Calculated properties

* SiGe5 (space group I-4m2): LDA mean atomic volume 21.4 Å^3/atom
* HfTi3O8 (space group Cm), -2% biaxial strain in the (100) plane: PBEsol mean atomic volume 12.3 Å^3/atom
* Sc2TaBiN4 (space group P-6m2), +1.5% uniaxial strain along [1-100]: PET-OMAD-S (machine-learned potential) mean atomic volume 12.1 Å^3/atom
* cubic potassium hexabromoosmate, +1% uniaxial strain along [001]: PET-OMat-S (machine-learned potential) mean atomic volume 32.7 Å^3/atom; vs experimental value: unstrained K2OsBr6 (Fm-3m): volume 30.35 Å³/atom (diffraction)
* double perovskite strontium copper tellurate: LAK mean atomic volume 12.9 Å^3/atom; vs experimental value: volume 12.49 Å³/atom (diffraction)
* zinc-blende indium phosphide, -2% uniaxial strain along [111]: RPBE mean atomic volume 26.7 Å^3/atom; vs experimental value: unstrained InP (F-43m): volume 25.03 Å³/atom (diffraction)
* BeCe2As2Te (space group P-6m2), at 3 GPa: PBEsol mean atomic volume 28.9 Å^3/atom
* Al4P3Sb (space group Amm2): GFN1-xTB (tight binding) mean atomic volume 22.1 Å^3/atom
* K4Sb3Br3 (space group Cm): PBEsol mean atomic volume 36.0 Å^3/atom
* NaCo5O3F5 (space group Cm), +3% uniaxial strain along [010]: SevenNet-0 (machine-learned potential) (remark: not the ground state) mean atomic volume 12.3 Å^3/atom
* Pd5CdAs (space group P4/mmm), -1.5% uniaxial strain along [001]: PBE mean atomic volume 16.5 Å^3/atom
* HCoS2 (space group Cmcm): LDA mean atomic volume 13.1 Å^3/atom
* rock-salt TaC (space group Fm-3m): PBE mean atomic volume 11.2 Å^3/atom; vs experimental value: volume 11.04 Å³/atom (diffraction)
* cubic perovskite CaMoO3: PBE mean atomic volume 12.5 Å^3/atom; vs experimental value: CaMoO3 (Pnma): volume 11.84 Å³/atom (diffraction)
* GaAl2N3 (space group Cmc21): PBEsol mean atomic volume 10.8 Å^3/atom
* copper(I) chloride (space group P42/ncm): PET-MAD-S 1.6+D3(BJ) (machine-learned potential) mean atomic volume 20.7 Å^3/atom; vs experimental value: CuCl (P63mc): volume 21.25 Å³/atom (diffraction)
* GaAl2PAs2 (space group P3m1), -2.4% biaxial strain in the (0001) plane: GFN1-xTB (tight binding) mean atomic volume 21.4 Å^3/atom
* SnGe3Se4 (space group Pm), -0.75% uniaxial strain along [010]: rev-vdW-DF2 mean atomic volume 24.5 Å^3/atom
* Si2GeSn (space group P-4m2): r²SCAN mean atomic volume 24.2 Å^3/atom
* Zn2GaAl3O8 (space group R-3m): PBE mean atomic volume 10.1 Å^3/atom
* PZT 50/50 (space group P4/mmm), at 5 GPa, started as P4/mmm: MACE-MPA-0 (machine-learned potential) mean atomic volume 13.3 Å^3/atom
* bismuth oxyselenide (space group I4/mmm): PBE mean atomic volume 19.1 Å^3/atom; vs experimental value: volume 18.49 Å³/atom (diffraction)
* ordered W0.5Mo0.5S2 (space group R3m), +3% uniaxial strain along [11-20]: GFN1-xTB (tight binding) (remark: doubtful: it relaxed to a cell whose proportions differ from the given one's by over 8%) mean atomic volume 17.5 Å^3/atom
* LaYGa2O6 (space group P4/mmm): RPBE mean atomic volume 12.0 Å^3/atom
* HfVTi2O8 (space group P422): PET-OMat-S (machine-learned potential) mean atomic volume 10.1 Å^3/atom
* molybdenum mononitride (space group P63/mmc): PBE mean atomic volume 10.2 Å^3/atom; vs experimental value: MoN (P63mc): volume 10.01 Å³/atom (diffraction)
* Cs4SnGeCl12 (space group R-3m): PET-OMat-S (machine-learned potential) mean atomic volume 33.8 Å^3/atom
* W2S3Se (space group Pm): GFN1-xTB (tight binding) mean atomic volume 17.4 Å^3/atom
* 4H-germanium, +0.75% biaxial strain in the (0001) plane: PBE mean atomic volume 24.3 Å^3/atom; vs experimental value: unstrained Ge (Fd-3m): volume 22.64 Å³/atom (298 K, diffraction)
* CdZnSSe (space group Pmc21), -1.2% uniaxial strain along [010]: PBEsol mean atomic volume 23.4 Å^3/atom
* ZrSeS (space group P3m1): vdW-DF2 mean atomic volume 27.2 Å^3/atom
* ordered PbTe0.5S0.5 (space group P4/mmm), at 1 GPa: LDA mean atomic volume 28.7 Å^3/atom